Computed values

Within rev-vdW-DF2, GeSc₄Se₇ (P3̄m1, #164) (uniaxial ε_[112̄0] = +2.25%, ε⊥ = 0) is found to have a strain energy of 3.343 meV/atom and a σ (uniaxial, tension positive) of 2.032 GPa.

Within TASK, Mg₄MnCd₃S₄Te₄ (Cm, #8) (+1.5% uniaxial strain parallel to [010]) is found to have a magnetization M of 0.31 μB/atom.

Measurements on TiS (P63/mmc) find a volume of 15.18 Å³/atom (diffraction). TiS (P63/mmc) was studied in LDA, where its average volume per atom equals 13.9 A^3/atom.

Au3BiO6 (Cmmm) was studied in BEEF-vdW, where its average volume per atom equals 14.6 A^3/atom.